First-principles data

DFT (r2SCAN) run on IrAsTe [#198], antimony substituting for arsenic, 1 out of 8 finished: calculated largest spacing between adjacent energy levels near the Fermi level = 1.036 eV, calculated energy gap between occupied and unoccupied states = 1.036 eV
DFT (r2SCAN) run on RbCrI3 [#2], neutral vacant chromium site (site 2 of 2), 30-atom host supercell finished: calculated largest spacing between adjacent energy levels near the Fermi level = 1.189 eV, calculated energy gap between occupied and unoccupied states = 0.000 eV
DD-r2SCANH run on NaBaCoH6 [#216], yttrium substituting for barium, 1 out of 4 (remark: doubtful: differences from other cells or methods may come from unequal k-meshes, smearings or other settings) finished: calculated largest spacing between adjacent energy levels near the Fermi level = 4.841 eV, total spin moment m_s of the cell = 0.250 μB, largest atomic spin magnetic moment = 0.064 μB
MN12-SX run on AgGaPtO4 [Imma] finished: calculated largest spacing between adjacent energy levels near the Fermi level = 2.242 eV, calculated energy gap between occupied and unoccupied states = 2.242 eV
DFT-PBEsol run on ordered In0.5Ga0.125Al0.375P [#6], neutral vacant aluminum site (site 1 of 3), 32-atom host supercell (remark: doubtful) finished: calculated largest spacing between adjacent energy levels near the Fermi level = 0.895 eV
hybrid DFT (HSE06) run on Ba2LaTaO6 [R-3], Ca substituting for Ta, 1 in 4 finished: calculated largest spacing between adjacent energy levels near the Fermi level = 3.388 eV, calculated energy gap between occupied and unoccupied states = 1.079 eV, total spin moment m_s of the cell = 3 μB, largest atomic spin magnetic moment = 0.455 μB
hybrid DFT (HSE06) run on MgZn5O6 [Pm] finished: calculated largest spacing between adjacent energy levels near the Fermi level = 2.733 eV, calculated energy gap between occupied and unoccupied states = 2.733 eV
hybrid DFT (HSE06) run on RbLiTeCl6 [#149], neutral vacant chlorine site, 27-atom host supercell finished: calculated largest spacing between adjacent energy levels near the Fermi level = 1.728 eV, calculated energy gap between occupied and unoccupied states = 1.728 eV, total spin moment m_s of the cell = 1 μB, largest atomic spin magnetic moment = 0.387 μB
hybrid DFT (HSE06) run on Ba2MnO3 [#15] (remark: not the ground state) finished: calculated largest spacing between adjacent energy levels near the Fermi level = 2.701 eV, calculated energy gap between occupied and unoccupied states = 2.701 eV, largest atomic spin magnetic moment = 4.133 μB
DFT (r2SCAN) run on wurtz-stannite Cu2CdSiS4, chromium substituting for cadmium, 1 out of 4 (remark: doubtful) finished: calculated largest spacing between adjacent energy levels near the Fermi level = 0.940 eV; vs measured: undoped Cu2CdSiS4 (orthorhombic, Pmn21): band gap = 2.45 eV
MGGAC run on SrUSe2O8 [#2], neutral vacant oxygen site (site 3 of 8), 24-atom host supercell finished: calculated largest spacing between adjacent energy levels near the Fermi level = 1.385 eV, calculated energy gap between occupied and unoccupied states = 0.921 eV
B3LYP run on Ag2HPS4 [#1] finished: calculated largest spacing between adjacent energy levels near the Fermi level = 3.308 eV, calculated energy gap between occupied and unoccupied states = 3.308 eV
r2SCAN+rVV10 run on clinopyroxene MgGeO3 [#15], gold substituting for magnesium (site 1 of 2), 1 out of 8 finished: calculated largest spacing between adjacent energy levels near the Fermi level = 1.154 eV, calculated energy gap between occupied and unoccupied states = 0.602 eV; vs measured: undoped MgGeO3 (Pbca): optical gap = 5.68 eV (polycrystal, 295 K, diffuse reflectance)
hybrid DFT (HSE06) run on Sr2AlO3H [#107], neutral vacant aluminum site, 35-atom host supercell finished: calculated largest spacing between adjacent energy levels near the Fermi level = 3.533 eV, calculated energy gap between occupied and unoccupied states = 0.942 eV, total spin moment m_s of the cell = 1 μB, largest atomic spin magnetic moment = 0.866 μB
hybrid DFT (HSE06) run on Ca2WO5 [C2] finished: calculated largest spacing between adjacent energy levels near the Fermi level = 5.169 eV, calculated energy gap between occupied and unoccupied states = 5.169 eV
GW (G₀W₀@r2SCAN) run on K3TaNb2O9 [#6] finished: calculated largest spacing between adjacent energy levels near the Fermi level = 3.631 eV, calculated energy gap between occupied and unoccupied states = 3.631 eV
RS-DDH run on MgP2 [Pna21], neutral P vacancy (site 2 of 2), 48-atom cell finished: calculated largest spacing between adjacent energy levels near the Fermi level = 1.048 eV, calculated energy gap between occupied and unoccupied states = 1.048 eV, total spin moment m_s of the cell = 1 μB, largest atomic spin magnetic moment = 0.197 μB
hybrid DFT (HSE06) run on La4N2O3 [#12], neutral vacant lanthanum site (6-fold site), 45-atom host supercell (remark: doubtful) finished: calculated largest spacing between adjacent energy levels near the Fermi level = 1.319 eV
TM run on ordered GaP0.5As0.25Sb0.25 [#17], tellurium substituting for arsenic, 1 out of 4 finished: calculated largest spacing between adjacent energy levels near the Fermi level = 0.573 eV, calculated energy gap between occupied and unoccupied states = 0.000 eV
HSE06+D3(BJ) run on TiSn3S8 [P3m1], neutral S vacancy (site 1 of 8), 48-atom cell (remark: doubtful) finished: calculated largest spacing between adjacent energy levels near the Fermi level = 0.805 eV
hybrid DFT (HSE06) run on CsC [Pnma], B substituting for C (6-fold site), 1 in 16 finished: calculated largest spacing between adjacent energy levels near the Fermi level = 1.991 eV, calculated energy gap between occupied and unoccupied states = 1.991 eV, total spin moment m_s of the cell = 1 μB, largest atomic spin magnetic moment = 0.173 μB
hybrid DFT (HSE06) run on Ga4Al2PAs5 [#1] finished: calculated largest spacing between adjacent energy levels near the Fermi level = 1.849 eV, calculated energy gap between occupied and unoccupied states = 1.849 eV
AM05 run on CaAl2O4 [#11], lead substituting for aluminum (site 1 of 2), 1 out of 8 (remark: doubtful) finished: calculated largest spacing between adjacent energy levels near the Fermi level = 2.025 eV
hybrid DFT (HSE06) run on AgAlS2 [#166], copper substituting for silver, with 14.3% copper finished: calculated largest spacing between adjacent energy levels near the Fermi level = 2.675 eV, calculated energy gap between occupied and unoccupied states = 2.675 eV; vs measured: AgAlS2 (I-42d): band gap = 3.19 eV (the energy of the direct band-edge exciton, at 300 K, by thermoreflectance spectroscopy, on a single crystal)
N12-SX run on LaZnF5 [#15], neutral copper interstitial defect, 28-atom host supercell (remark: doubtful) finished: calculated largest spacing between adjacent energy levels near the Fermi level = 1.884 eV
DFT-PBEsol run on FrKAu4P2 [I-4m2], Cu substituting for Au, 1 in 16 finished: calculated largest spacing between adjacent energy levels near the Fermi level = 0.662 eV, calculated energy gap between occupied and unoccupied states = 0.662 eV
hybrid DFT (HSE06) run on ZnReF6 [#148] (remark: doubtful) finished: calculated largest spacing between adjacent energy levels near the Fermi level = 3.953 eV
HSE06+D3(BJ) run on In6Te2Se3S [P3m1], Sn substituting for In (site 6 of 6), 1 in 18 (remark: doubtful: the k-mesh, or the interpolation on it, may be too coarse) finished: calculated largest spacing between adjacent energy levels near the Fermi level = 0.772 eV, total spin moment m_s of the cell = 1 μB, largest atomic spin magnetic moment = 0.148 μB
DD-RSH-CAM run on SnTiO3 [#2] finished: calculated largest spacing between adjacent energy levels near the Fermi level = 4.306 eV, calculated energy gap between occupied and unoccupied states = 4.306 eV; vs measured: SnTiO3 (R-3): band gap = 1.82 eV (powder, diffuse reflectance)
DD-r2SCANH run on Pb5SnS5Se [#156], tellurium substituting for selenium, 1 out of 4 finished: calculated largest spacing between adjacent energy levels near the Fermi level = 0.738 eV, calculated energy gap between occupied and unoccupied states = 0.738 eV
hybrid DFT (HSE06) run on cubic antiperovskite Ca3SnO, arsenic substituting for tin, 1 out of 8 finished: calculated largest spacing between adjacent energy levels near the Fermi level = 0.218 eV, largest atomic spin magnetic moment = 0.015 μB
r2SCAN+rVV10 run on Sr2HfSnO6 [#14], zirconium substituting for hafnium, 1 out of 4 finished: calculated largest spacing between adjacent energy levels near the Fermi level = 5.085 eV, calculated energy gap between occupied and unoccupied states = 5.085 eV